DFT results

LiInO2 (lithium indium oxide) [#166]; DFT (PBEsol); volume: 11 Å^3/atom
BaCd2F6 [#71]; r²SCAN+rVV10; volume: 15 Å^3/atom
Ti3WAl4 [C2]; r2SCAN meta-GGA; volume: 16 Å^3/atom
CoCu [#221]; HSE06 hybrid DFT; volume: 13 Å^3/atom
CNTiV [#166]; DFT (PBEsol); volume: 9 Å^3/atom
CsCl-type RhIn [Pm-3m], -1.6% biaxial strain in the (110) plane; OFR2; volume: 16 Å^3/atom [experiment: unstrained RhIn (Pm-3m): volume = 16.32 Å³/atom (diffraction)]
LaRuGe [P4/nmm]; PET-OMAD-S (machine-learned potential); volume: 22 Å^3/atom
Ba2Ca2SiGeS8 [Pm]; r²SCAN+D3(BJ)-ATM; volume: 25 Å^3/atom